Simulation summary

a test of r2SCAN+U's magnetic order (no splitting calculated) predicts that nickel(II) pyrovanadate (P21/c, No. 14) has an average altermagnetic splitting ⟨ΔE⟩ from HSE06 of 0.000 eV. As measured, SiO2 (P3121) has a volume of 12.58 Å³/atom (diffraction). r2SCAN+rVV10 gives silicon(IV) oxide (P63/mmc, No. 194) a cell volume per atom of 9.1 A^3/atom. DFT (r2SCAN) gives MgAu (I41/amd, No. 141) a shear modulus of 30 GPa and a modulus of elasticity in tension of 81 GPa. DFT (r2SCAN) gives a (103)-oriented surface of CrCoAl2 (P4/mmm, No. 123) a specific surface energy of 1.98 J/m². Measurements on CdTe0.8Se0.2 (alloy, F-43m) find a band gap of 1.43 eV (photoluminescence). G0W0 with spin-orbit coupling predicts that ordered CdTe0.8Se0.2 (P3m1, No. 156) has a calculated bandgap energy of 1.10 eV. r2SCAN+rVV10 gives MgAl2Se4 (R-3m, No. 166) a volumetric mass density of 3.90 g/cm^3, a decomposition energy (negative if stable) of 23 meV/atom and a cohesion energy of 4.00 eV/atom. r2SCAN+rVV10 predicts that Ti2AsF (R-3m, No. 166) has a cell volume per atom of 15.0 A^3/atom. DFT (r2SCAN) gives Ti2Fe3P (P63/mmc, No. 194) a shear modulus of 106 GPa and a modulus of elasticity in tension of 258 GPa. hybrid DFT (HSE06) predicts that NaBe4N3 (Cmcm, No. 63) has a calculated bandgap energy of 5.11 eV. r2SCAN+U predicts that Sr3MnAsF5 (R-3m, No. 166) has a highest magnetic moment on any atom of 4.28 μ_B, a saturation magnetisation μ_0M_s of 0.00 T and a ferromagnetic stabilization energy relative to the lowest competing magnetic order of -209 meV per magnetic atom. r2SCANh gives AgTeO3 (R3, No. 146) a formation energy from the elements of -0.68 eV/atom. r2SCAN+rVV10 predicts that MoAu3P2 (P3, No. 143) has a volumetric mass density of 12.31 g/cm^3, a decomposition energy (negative if stable) of 65 meV/atom, a cohesion energy of 4.31 eV/atom and a total DOS at the Fermi energy of 0.22 per eV per atom. DFT (r2SCAN) predicts that the (11-20) surface of BaSrLaMnSiHF4 (R3m) has a specific surface energy of 0.73 J/m². DFT (r2SCAN) gives a (100)-oriented surface of Ba3RuNb4O14F (P4bm, No. 100) a specific surface energy of 0.97 J/m². DFT (r2SCAN) predicts that a (11-24)-oriented surface of nickeline (nickel monoarsenide) (NM calculation) has a work function φ of 4.92 eV. r2SCAN+U+rVV10 predicts that TiW2O7 (P-1) has a highest magnetic moment on any atom of 0.45 μ_B, a saturation magnetisation μ_0M_s of 0.21 T and a ferromagnetic stabilization energy relative to the lowest competing magnetic order of 8 meV per magnetic atom.